crystal  symmetry  theory  volume [Å³/atom]  measured
CdV2O5Cl2  C2/m  r2SCAN+rVV10  16.4  -
kieserite-type NiSeO₄·H₂O  -  r2SCAN+U  10.4  -
uvarovite (Ca₃Cr₂Si₃O₁₂)  -  r2SCAN+U  10.8  volume = 10.79 Å³/atom (diffraction)
monoclinic NbMoCl₇  C2/m  r2SCAN+U+rVV10  25.2  -
RbN3  R-3m  r2SCAN+rVV10  22.9  -
trigonal La₂O₂Se (lanthanum oxyselenide)  P-3m1  r2SCAN+rVV10  20.6  volume = 20.44 Å³/atom (diffraction)
SrAuP  P63/mmc  r2SCAN  23.1  -
orthorhombic CaAlB₃  Pnma  PBE  12.8  -